DFT results

alpha-NiS (space group P63/mmc), +1.2% biaxial strain in the (0001) plane | LDA (remark: without LO-TO splitting) | top optical phonon: 305 cm-1; vs expt.: unstrained NiS (R3m): highest zone-centre phonon 370 cm⁻¹ (Raman)
CdHg5Te6 (space group P31m) | Stillinger-Weber (force field) (remark: without LO-TO splitting) | top optical phonon: 187 cm-1
MgSeSrTe (space group R3m) | revPBE+D3(BJ) (remark: without LO-TO splitting) | top optical phonon: 251 cm-1
antimony sulfide (space group Pnma), uniaxially strained by +1.5% along [010] | CHGNet 0.3.0+D3(BJ) (machine-learned potential) (remark: without LO-TO splitting) | top optical phonon: 241 cm-1
AsBInSb (space group R3m) | PET-MAD-S 1.6 (machine-learned potential) (remark: without LO-TO splitting) | top optical phonon: 645 cm-1
CaF4Sr (space group R-3m) | PBEsol (remark: without LO-TO splitting) | top optical phonon: 325 cm-1
HfSTe, sheet, +2.25% biaxial strain in its plane | PET-MAD-S 1.6+D3(BJ) (machine-learned potential) (remark: without LO-TO splitting) | top optical phonon: 292 cm-1
AgBr4Cu3 (space group P-43m) | LDA (remark: without LO-TO splitting) | top optical phonon: 193 cm-1
Al8Co4Hf (space group I4/mmm) | MACE-MPA-0 (machine-learned potential) (remark: without LO-TO splitting) | top optical phonon: 412 cm-1
BiSSbTe2 (space group R3m) | optB88-vdW (remark: without LO-TO splitting) | top optical phonon: 188 cm-1
cubic cadmium zirconate, cell parameters taken from CaZrO3 | PBEsol (remark: without LO-TO splitting) | top optical phonon: 609 cm-1
NiSi2 (space group Fm-3m) | PBEsol (remark: without LO-TO splitting) | top optical phonon: 331 cm-1
AlAsInP (space group P3m1) | LDA (remark: without LO-TO splitting) | top optical phonon: 416 cm-1
CoAl3 (space group Pm-3m), -1.5% uniaxial strain along [111] | PBEsol (remark: without LO-TO splitting) | top optical phonon: 419 cm-1
KNi2Se2 (space group I4/mmm), (001)-plane biaxial strain: +2%, cell clamped out of plane | PET-MAD-S 1.6 (machine-learned potential) (remark: without LO-TO splitting) | top optical phonon: 212 cm-1
lutetium scandate (space group P3m1) | PBEsol (remark: without LO-TO splitting) | top optical phonon: 550 cm-1